Computed values

crystal & symmetry & case & lab value & functional & remark & result \\
\hline
In3Sb3SeTe4S4 & Cm & - & - & PBE+D3(BJ) & - & density 5.908 g/cm³; mean distance to the nearest neighbour 2.744 Å; lattice constant a 20.84 Å; lattice constant b 4.035 Å; lattice constant c 10.79 Å; β of the conventional cell 117.9 ° \\
PdAg2 & C2/m & - & - & GGA-PBEsol & - & volume 16 Å³/atom \\
TaNbN & P31m & neutral interstitial O, 27 atoms per supercell & - & GGA-PBEsol & - & density of states within about 0.4 eV of the Fermi level 0.417 states/eV per atom \\
MgCdZnO3(010) slab & Cm & 8.3 Å thick & - & HSE06@PBE & - & computed smallest direct gap 2.982 eV \\
Zn4S2SeTe(010) slab & Cm & 8.1 Å thick & - & HSE06@PBE & - & ionization potential 6.4 eV \\
HfZrSi2O8 & I-4m2 & neutral missing Si atom (site 2 of 2), 36 atoms per supercell & - & DFT-LDA & - & computed widest gap near the Fermi level 3.704 eV; computed gap between filled and empty levels 0.000 eV \\
CsLiS & P63/mmc & (11-20) surface, 8.5 Å film & - & r2SCAN meta-GGA & - & mean distance to the nearest neighbour 2.633 Å; distance between the film's outermost nuclei 7.218 Å; shortest distance between two atoms 2.210 Å \\
HgZn5S5Te & P3m1 & - & - & GGA-PBE & - & lattice constant a 3.960 Å; lattice constant c 19.93 Å \\
TaNb3N4 & C2 & - & - & r2SCAN meta-GGA & doubtful & hole mass (harmonic mean over directions) 0.187 m_e \\
CoAuAs2S2 & P2_1 & - & - & GGA-PBE & - & lowest optical phonon at the zone centre (negative if imaginary) 73.26 cm⁻¹ \\
6R-CaSi2 & R-3m & - & formation enthalpy -151 kJ/mol, or -0.5217 eV/atom & PW91 & doubtful: it includes the strain energy of another functional's geometry & formation energy -0.4 eV/atom \\
α-germanium telluride(11-20) slab & - & 16.9 Å thick & - & DFT-LDA & - & surface energy 0.5 J/m2 \\
IrPtSi2 & Pmn2_1 & - & - & GGA-PBE & - & computed band gap 0.0 eV \\
Ca3Cu8 & Im-3m & Cd dopant on a Cu site (6-fold site), with 3.12% cadmium & - & GGA-PBEsol & - & computed gap between filled and empty levels 0.000 eV \\
Bi3SbS2Te2Se2 & Cm & - & - & r²SCAN+D3(BJ) & - & mean distance from Te to its 3 nearest neighbours 3.015 Å; mean distance from Se to its 3 nearest neighbours 2.931 Å \\
cesium triiodide(010) slab & Pnma & 13.6 Å thick & bulk CsI3 (Pnma): band gap 1.79 eV (single crystal) & PBE0@PBE & - & computed band gap 3.4 eV \\
Hf5AlN8 & I-4m2 & far pair & - & GGA-PBEsol & doubtful: the moment doesn't fit the electron count, so bands are partly filled on this k-mesh & computed widest gap near the Fermi level 1.127 eV; computed gap between filled and empty levels 0.000 eV \\
lutetium scandate & P3m1 & - & - & GGA-PBE & - & computed smallest direct gap 4.034 eV \\
Ge4STe2Se & Pm & - & - & DFT-LDA & doubtful: it includes the strain energy of another functional's geometry & formation energy -0.1 eV/atom \\
HZO(010) slab & Pmmn & 3.6 Å thick & - & RPBE & - & ionization potential 6.1 eV \\
Cd4S3Se & P3m1 & P dopant on a Se site, with 25% phosphorus & - & r2SCAN meta-GGA & - & lattice constant a 4.178 Å; lattice constant c 13.77 Å; mean distance from the doped site to its 4 nearest neighbours 2.519 Å; change in volume per atom -0.787 % \\
CdHgSSe & R3m & (11-20) surface, 4.2 Å film & - & GGA-PBE & - & ionization potential 5.6 eV \\
WC-type molybdenum phosphide(11-20) slab & - & 4.9 Å thick & - & GGA-PBEsol & doubtful: it includes the strain energy of another functional's geometry & surface energy 2.5 J/m2 \\
spinel MgRh2O4 & - & - & - & r2SCAN meta-GGA & doubtful: it includes the strain energy of another functional's geometry & formation energy -1.4 eV/atom \\